How well do first-principles methods describe hexagonal LuMnO3 (P63cm)?

### Lattice constant a
| source | value | notes |
|---|---|---|
| experiment | 6.042 Å | hexagonal, LuMnO3 type, 298 K, cooled from 1100 °C, X-ray diffraction |
| vdW-DF-cx | 5.968 Å | calculated |
| B3LYP | 6.09 Å | calculated |
| SCAN | 5.99 Å | calculated |
| LDA | 5.865 Å | calculated |
| BEEF-vdW | 6.1 Å | calculated |
| r2SCAN+D4 | 5.992 Å | calculated |
| optB86b-vdW | 5.994 Å | calculated |
| PBE0 | 6.038 Å | calculated |
| PBEsol | 5.951 Å | calculated |
| r2SCAN0 | 6.01 Å | calculated |
| HSE06 | 6.039 Å | calculated |
| BLYP | 6.117 Å | calculated |
| PBE | 6.049 Å | calculated |
| r²SCAN | 6.007 Å | calculated |

### Band gap
| source | value | notes |
|---|---|---|
| experiment | 1.1 eV | single crystal, onset of optical conductivity |
| r2SCAN+D4 | 1.01 eV | calculated |
| B3LYP | 2.92 eV | calculated |
| MS2 | 1.10 eV | calculated |
| PBE | 0.59 eV | calculated |
| r2SCAN+D3 | 1.01 eV | calculated |
| optB86b-vdW | 0.58 eV | calculated |
| LDA | 0.52 eV | calculated |
| PBEsol | 0.55 eV | calculated |
| PBE0 | 3.44 eV | calculated |
| r²SCAN | 1.00 eV | calculated |
| rVV10 | 0.57 eV | calculated |
| r2SCAN+U | 1.31 eV | calculated |
| HSE06 | 2.64 eV | calculated |
| r2SCAN+rVV10 | 1.00 eV | calculated |

### Volume
| source | value | notes |
|---|---|---|
| experiment | 12.04 Å³/atom | diffraction |
| experiment | 11.98 Å³/atom | diffraction |
| experiment | 11.96 Å³/atom | 293 K, diffraction |
| HSE06+D3 | 11.72 Å³/atom | calculated |
| LDA | 11.21 Å³/atom | calculated |
| r²SCAN | 11.86 Å³/atom | calculated |
| HSE06 | 11.95 Å³/atom | calculated |
| AM05 | 11.72 Å³/atom | calculated |
| r2SCAN+U | 11.96 Å³/atom | calculated |
| vdW-DF2 | 12.75 Å³/atom | calculated |
| PBE | 12.12 Å³/atom | calculated |
| SCAN | 11.79 Å³/atom | calculated |
| r2SCAN+D3 | 11.77 Å³/atom | calculated |
| PBEsol | 11.62 Å³/atom | calculated |
| PBEsol, at 300 K with vibrations, on the crystal relaxed again in that | 11.75 Å³/atom | calculated |
| PBE0 | 11.95 Å³/atom | calculated |
| r2SCAN0 | 11.8 Å³/atom | calculated |

### Lattice constant c
| source | value | notes |
|---|---|---|
| experiment | 11.37 Å | hexagonal, LuMnO3 type, 298 K, cooled from 1100 °C, X-ray diffraction |
| PBE+U | 11.43 Å | calculated |
| HSE06 | 11.35 Å | calculated |
| BLYP | 11.56 Å | calculated |
| r2SCAN+rVV10 | 11.37 Å | calculated |
| r2SCANh | 11.35 Å | calculated |
| PBEsol | 11.37 Å | calculated |
| PBE | 11.47 Å | calculated |
| r2SCAN+U | 11.39 Å | calculated |
| PBE+D3 | 11.44 Å | calculated |
| LDA | 11.29 Å | calculated |
| PBE0 | 11.35 Å | calculated |
| r²SCAN | 11.39 Å | calculated |
| HSEsol | 11.28 Å | calculated |
| HSE06+D3 | 11.31 Å | calculated |